Computed values

| compound | space group | system | lab value | functional | remark | result |
|---|---|---|---|---|---|---|
| Mg<sub>2</sub>C<sub>2</sub>O<sub>3</sub>Se<sub>3</sub> | C2 | - | - | RPBE | - | calculated band gap 2.17 eV |
| HfWO<sub>5</sub> | Pmc2<sub>1</sub> | - | - | DFT-r2SCAN | - | calculated minimum direct band gap 0.992 eV |
| bulk Janus 3R-MoSSe | - | (0001)-plane biaxial strain: -3%, cell clamped out of plane | - | HSE06@PBE | - | calculated minimum direct band gap 2.445 eV |
| M'-YTaO4 | P2/c | - | optical gap 5.1 eV (at an unstated temperature, from absorption and luminescence, on a powder) | GW (G0W0@PBEsol) | - | calculated band gap 5.82 eV |
| Ga<sub>4</sub>PbSi | R3m | under uniaxial strain of +1% in the [0001] direction | - | PET-OMat-S (machine-learned potential) | - | V/N 22.4 Å^3/atom |
| ordered Zr<sub>0.25</sub>Ti<sub>0.75</sub>O<sub>2</sub> | C222 | - | - | DFT-PBE | - | calculated minimum direct band gap 2.208 eV |
| CoAgSi<sub>2</sub> | Pmn2<sub>1</sub> | constrained to the CoAgGe<sub>2</sub> lattice | - | DFT-r2SCAN | - | density of states N(E) averaged over approximately E<sub>F</sub> ± 0.2 eV 0.366 states/eV per atom |
| La<sub>2</sub>MnCoSi<sub>2</sub> | P-4m2 | (001)-plane biaxial strain: +2%, cell clamped out of plane | - | DFT-PBE | - | density of states N(E) averaged over approximately E<sub>F</sub> ± 0.2 eV 0.896 states/eV per atom; spin polarisation near the Fermi level -27.85 %; max. atomic spin moment m<sub>s</sub> 0.906 μB; strain energy 9.670 meV atom⁻¹; mean in-plane stress (negative in compression) 3.809 GPa |
| YGa<sub>2</sub> | P6/mmm | - | - | DFT-PBE | - | elastic-constant Debye temperature T<sub>D</sub> 345.5 K |
| HgIn | P-6m2 | - | - | DFT-r2SCAN | - | density of states N(E) averaged over approximately E<sub>F</sub> ± 0.2 eV 0.394 states/eV per atom |
| Ni<sub>5</sub>S<sub>8</sub> | C2/m | - | - | PET-OMat-S (machine-learned potential) | - | E<sub>f</sub> -0.27 eV atom⁻¹ |
| AsP2 | P21/m | - | - | PBE+D3(BJ) | - | V/N 17.4 Å^3/atom |
| GeSi5N8 | Pm | - | - | DFT (LDA) | - | E<sub>f</sub> -1.28 eV atom⁻¹ |
| half-Heusler YNiBi | F-43m | - | - | DFT-PBEsol | - | calculated minimum direct band gap 0.751 eV |
| Cd<sub>3</sub>Hg<sub>3</sub>S<sub>5</sub>Se | P3m1 | - | - | Stillinger-Weber (force field) | - | frequency of the lowest Γ-point optical mode (negative values denote imaginary frequencies) 30.86 cm⁻¹ |
| NaNbO3 | R3m | - | NaNbO3 (Pbcm): band gap 3.28 eV (approximate) | GW (G0W0@PBE) | - | calculated band gap 3.87 eV |
| h-ScN | P63/mmc | - | ScN (Fm-3m): bulk modulus 221 GPa (powder, synchrotron XRD in a diamond anvil cell to 53.9 GPa) | DFT-PBEsol | - | K<sub>0</sub> 172 GPa |
| Gd3Co6Sn5 | Immm | - | - | PBE+U | - | a 4.321 Å; length of lattice vector b 9.759 Å; lattice constant c 12.45 Å |
| gallium(II) sulfide | - | sheet, +2.4% equibiaxial in-plane strain | - | DFT-PBE | without LO-TO splitting | highest phonon wavenumber at q = 0 (without LO–TO splitting) 332 cm⁻¹ |
| SnSb<sub>2</sub>Te<sub>4</sub> | - | sheet, +2% equibiaxial in-plane strain | - | HSE06@PBE | doubtful: the k-points may have missed a band edge, or a crossing of bands | IP 5.12 eV |
| VNbSiN | R3m | 1.5 GPa | - | DFT-r2SCAN | - | density of states N(E) averaged over approximately E<sub>F</sub> ± 0.2 eV 0.899 states/eV per atom; average v<sub>F</sub> 3.070 10⁵ m/s |
| rutile TiO2 | P42/mnm | - | formation enthalpy -945 kJ/mol (rutile, 298 K) | DFT (LDA) | doubtful: it includes the strain energy of another functional's geometry | E<sub>f</sub> -3.41 eV atom⁻¹ |
| IrSn<sub>2</sub> | Fm-3m | 3 GPa | IrSn2 (Fm-3m) at ambient pressure: volume 21.22 Å³/atom (diffraction) | PET-OMat-S (machine-learned potential) | - | V/N 21.6 Å^3/atom |
| cubic perovskite barium titanate | - | [001]–[110] shear strain: +2.4% | - | rigid-ion Morse (force field) | - | strain energy 3.009 meV atom⁻¹; τ<sub>shear</sub> 3.133 GPa |
| yttrium scandate | P2/m | - | YScO3 (phase not stated): band gap 5.8 eV (film, co-sputtered on Ge) | LAK | - | calculated band gap 4.13 eV |
| ordered Mg<sub>0.25</sub>Zn<sub>0.75</sub>O | Cm | under uniaxial strain of +1% in the [001] direction | - | DFT-PBE | - | V/N 12.3 Å^3/atom |
| ordered W<sub>0.5</sub>Mo<sub>0.5</sub>Se<sub>2</sub> | P-6m2 | +2.4% biaxial strain parallel to (0001) | - | PBE+D3(BJ) | - | ε<sub>zz</sub> (z normal to the (0001) plane) -0.913 % |
| cubic perovskite barium zirconate | - | - | band gap 5.3 eV (cubic perovskite) | DFT-PBEsol | - | calculated band gap 3.13 eV |
| FeCo9 | P-6m2 | - | - | WC | - | density of states N(E) averaged over approximately E<sub>F</sub> ± 0.2 eV 0.971 states/eV per atom; spin polarisation near the Fermi level -56.90 %; max. atomic spin moment m<sub>s</sub> 2.242 μB |
| Pt<sub>6</sub>TiSi<sub>2</sub> | P-62m | - | - | DFT-PBEsol | - | E<sub>f</sub> -0.62 eV atom⁻¹ |
| CoCu<sub>2</sub> | P-3m1 | - | - | DFT-PBE | - | net magnetization 0.47 μB/atom |
| NiCo<sub>3</sub>Si<sub>8</sub> | R-3m | 4 GPa | - | DFT-r2SCAN | - | a 3.735 Å; lattice constant c 36.72 Å; ρ 5.168 g/cm³; mean NN distance 2.270 Å; average distance from the Ni site to its 8 nearest neighbors 2.310 Å |